Calculated properties

## Rb2CoF5 in Pmmm
r2SCAN+U shifted to the HSE06 gap results
refractive index at 589 nm (along a): 1.46
refractive index at 589 nm (along b): 1.49
refractive index at 589 nm (along c): 1.49

## RuAgO4 in P-1, no. 2
r2SCAN shifted to the HSE06 gap results
refractive index at 589 nm (at 39° from b): 1.87
refractive index at 589 nm (at 17° from c): 3.02
refractive index at 589 nm (at 40° from a): 3.71

## KBrO3 in R3m, no. 160
r2SCAN shifted to the HSE06 gap results
refractive index at 589 nm (across c): 1.84
refractive index at 589 nm (along c): 1.61
experiment: refractive index = 1.678 (powder, at 589 nm, in the basal plane, grain immersion), refractive index = 1.54 (rhombohedral, single crystal, at 589 nm, along c)

## Ba2Sr2Sb3 in C2/m
r2SCAN+rVV10 shifted to the HSE06 gap results
refractive index at 589 nm (at 18° from a): 3.61
refractive index at 589 nm (along b): 3.54
refractive index at 589 nm (at 53° from c): 3.68

## PdCdTeO6 in P-31c, no. 163
r2SCAN shifted to the HSE06 gap results
refractive index at 589 nm (across c): 2.48
refractive index at 589 nm (along c): 2.19

## ZnCdCe2As2O2 in P-4m2, no. 115
r2SCAN shifted to the HSE06 gap results
refractive index at 589 nm (across c): 3.47
refractive index at 589 nm (along c): 3.44

## TaBiBaO6 in P-31c, no. 163
r2SCAN shifted to the HSE06 gap results
refractive index at 589 nm (across c): 2.18
refractive index at 589 nm (along c): 1.95

## BiAcK2Te4 in P2/m, no. 10
r2SCAN+rVV10 shifted to the HSE06 gap results
refractive index at 589 nm (nearly perpendicular to the ab plane): 2.98
refractive index at 589 nm (at 4° from a): 3.31
refractive index at 589 nm (along b): 3.60

## NaAlP2O7 in P21/c
r2SCAN shifted to the HSE06 gap results
refractive index at 589 nm (nearly perpendicular to the bc plane): 1.59
refractive index at 589 nm (along b): 1.60
refractive index at 589 nm (at 10° from c): 1.60

## CaZrP2O8 in Pnma, no. 62
r2SCAN shifted to the HSE06 gap results
refractive index at 589 nm (along a): 1.75
refractive index at 589 nm (along b): 1.70
refractive index at 589 nm (along c): 1.73

## RePbO4Cl in Pmn21, no. 31
r2SCAN shifted to the HSE06 gap + spin-orbit coupling results
refractive index at 589 nm (along a): 2.24
refractive index at 589 nm (along b): 2.24
refractive index at 589 nm (along c): 2.19

## K2SrPa2O7 in I4/mmm
r2SCAN shifted to the HSE06 gap + spin-orbit coupling results
refractive index at 589 nm (across c): 1.84
refractive index at 589 nm (along c): 1.89

## V2InK3O8 in P-3m1, no. 164
r2SCAN shifted to the HSE06 gap results
refractive index at 589 nm (across c): 1.85
refractive index at 589 nm (along c): 1.93

## PuCeSr2O6 in P21/c, no. 14
r2SCAN shifted to the HSE06 gap results
refractive index at 589 nm (along b): 2.09
refractive index at 589 nm (nearly perpendicular to the bc plane): 2.09
refractive index at 589 nm (at 6° from c): 2.12

## Ca2SrTeO6 in R-3, no. 148
r2SCAN shifted to the HSE06 gap results
refractive index at 589 nm (across c): 1.82
refractive index at 589 nm (along c): 1.81

## BaCu2SnSe4 in I222
r2SCAN+rVV10 shifted to the HSE06 gap results
refractive index at 589 nm (along a): 3.19
refractive index at 589 nm (along b): 2.89
refractive index at 589 nm (along c): 2.86